Computed values

| crystal | symmetry | system | method | remark | result | experiment |
|---|---|---|---|---|---|---|
| layered hexagonal AlN | - | (0001)-oriented surface, 6.3 Å thick film | GGA-PBEsol | - | E_surf 1.02 J/m² | - |
| Ti2N2O | Cmc21 | (010) surface, 9.0 Å film | LDA | - | ionization energy 4.90 eV | - |
| Zn2SSe | R3m | P substituting for S, 14.3% P | GGA-PBEsol | - | calculated largest gap near EF 1.534 eV; calculated gap between the highest occupied and lowest unoccupied levels 0.000 eV | - |
| Ga5AlP3As3 | Pm | neutral F interstitial, 24-atom cell | r²SCAN | - | largest displacement magnitude among host-lattice atoms 0.320 Å | - |
| La₂OS₂ | Pnma | (010)-oriented surface, 4.1 Å thick film | GGA-PBE | - | ionization energy 5.24 eV | - |
| Ta3N5 | Cmcm | (001) surface, 10.2 Å film | GGA-PBEsol | - | ionization energy 4.77 eV | Ta3N5 (orthorhombic, Cmcm): ionisation energy 6.2 eV (nanostructure, UPS) |
| Ga4NAs2Sb | Pmm2 | - | GGA-PBEsol | - | density of electronic states g(E) within roughly 0.4 eV on either side of the Fermi level 0.095 states/eV per atom | - |
| TiSTe | P3m1 | two-dimensional structure, 1L | GGA-PBE | doubtful | electron work function 5.28 eV | - |
| YZrCl2 | R3m | - | optB88-vdW | - | density of electronic states g(E) within roughly 0.2 eV on either side of the Fermi level 0.913 states/eV per atom; ⟨vF⟩ 0.955 10⁵ m/s | - |
| CdCr₂Se₄ | I4₁/amd | - | GGA-PBEsol | - | highest spin magnetic moment among all atomic sites 2.951 μ_B | - |
| Bi₂SeTe₂ | R3m | - | rev-vdW-DF2 | - | calculated band gap 0.37 eV | Bi2SeTe2 (kawazulite, rhombohedral tetradymite-type, R-3m): band gap 0.28 eV (295 K, infrared transmission) |
| K₂PtCl₄ | P4/mmm | Se-on-Cl substitution, 1 out of 16 | GGA-PBE | - | energy of substitution 2.01 eV | - |
| rocksalt AgBr | Fm3̄m | - | GFN1-xTB (tight binding) | - | mean atomic volume 25.1 Å³ per atom | volume 24.04 Å³/atom (diffraction) |
| HfTiSi | Cmcm | - | GGA-PBEsol | - | lattice parameter a 3.851 Å; b 12.17 Å; c-axis lattice parameter 4.282 Å; theoretical density 8.424 g/cm3; ⟨dNN⟩ 2.646 Å; shortest interatomic contact 2.616 Å | - |
| SiS₂ | P4₂/nmc | two-dimensional structure, 3 ML | LDA | - | ionization energy 5.73 eV | - |
| ferroelectric LiNbO₃ | R3c | neutral Nb vacancy defect, simulation box of 40 atoms | GGA-PBE | - | net magnetic moment of the simulation cell (spin only) 5 μ_B; highest spin magnetic moment among all atomic sites 0.827 μ_B | - |
| ordered Ga₀.₅Al₀.₅N | P3m1 | - | GGA-PBEsol | - | mean atomic volume 10.9 Å³ per atom | - |
| IrCoSi₂ | P2₁ | (100)-oriented surface, 13.7 Å thick film | GGA-PBEsol | - | E_surf 2.54 J/m² | - |
| TaNbC | P3m1 | vanadium-on-Nb substitution, 1 out of 9 | r²SCAN | - | lattice parameter a 3.112 Å; c-axis lattice parameter 4.944 Å; mean dopant-site bond length (CN = 3) 2.103 Å; relative change in volume per atom -1.143 % | - |
| Na₂GeO₃ | Cm | Sb-on-Ge substitution, 1 out of 6 | GGA-PBE | - | net magnetic moment of the simulation cell (spin only) 1 μ_B; highest spin magnetic moment among all atomic sites 0.255 μ_B | - |
| CaN₂ | I4/mmm | B-on-N substitution, 1 out of 16 | LDA | - | density of electronic states g(E) within roughly 0.4 eV on either side of the Fermi level 0.437 states/eV per atom | - |
| Si4GeSn3 | P2 | As substituting for Sn (next to 2 Si and 2 Sn), 8.33% As | GGA-PBEsol | doubtful | density of electronic states g(E) within roughly 0.4 eV on either side of the Fermi level 0.150 states/eV per atom | - |
| Co₂Al₃ | C2/m | (100)-oriented surface, 7.4 Å thick film | GGA-PBE | doubtful: it includes the strain energy of another functional's geometry | E_surf 1.04 J/m² | - |
| ordered WS₁.₅Te₀.₅ | Pmn2₁ | two-dimensional structure, 2 ML | LDA | doubtful | electron affinity 5.32 eV | - |
| MnFeO₂ | I4₁/amd | - | GGA-PBE | - | net magnetic moment μ 2.14 μB per atom | - |
| CrMo₃ | Fm3̄m | - | GGA-PBE | doubtful | enthalpy of mixing ΔH_mix with respect to pure Im3̄m chromium and Im3̄m molybdenum 54.10 meV atom⁻¹ | - |
| TaReSi₄ | C2/m | (100)-oriented surface, 7.9 Å thick film | GGA-PBE | - | ⟨dNN⟩ 2.536 Å; slab thickness d between the centres of the outermost atoms 6.764 Å; shortest interatomic contact 2.487 Å | - |
| CaSiGe | P3m1 | - | GGA-PBEsol | - | density of electronic states g(E) within roughly 0.4 eV on either side of the Fermi level 0.154 states/eV per atom | - |
| wurtzite CdS | P6₃mc | (101̄0)-oriented surface, 3.6 Å thick film | GGA-PBE | - | ⟨dNN⟩ 2.470 Å; slab thickness d between the centres of the outermost atoms 1.698 Å; shortest interatomic contact 2.470 Å | - |
| ordered Hf₀.₅Ti₀.₅SSe | Pm | - | r2SCAN+rVV10 | doubtful: so small a gap may close between the k-points | calculated band gap 0.03 eV | - |
| WMoS2Se2 | P-6m2 | Bi substituting for Mo, 1 in 4 | PBE+D3(BJ) | - | lattice parameter a 3.324 Å; c-axis lattice parameter 12.21 Å; mean dopant-site bond length (CN = 6) 2.642 Å; relative change in volume per atom 5.255 % | - |
| ordered In₀.₈Al₀.₂P₀.₆As₀.₄ | Cm | neutral P vacancy defect (next to 1 Al and 3 In), 30-atom cell, chemical potentials of the pure elements | GGA-PBEsol | - | formation enthalpy 2.56 eV | - |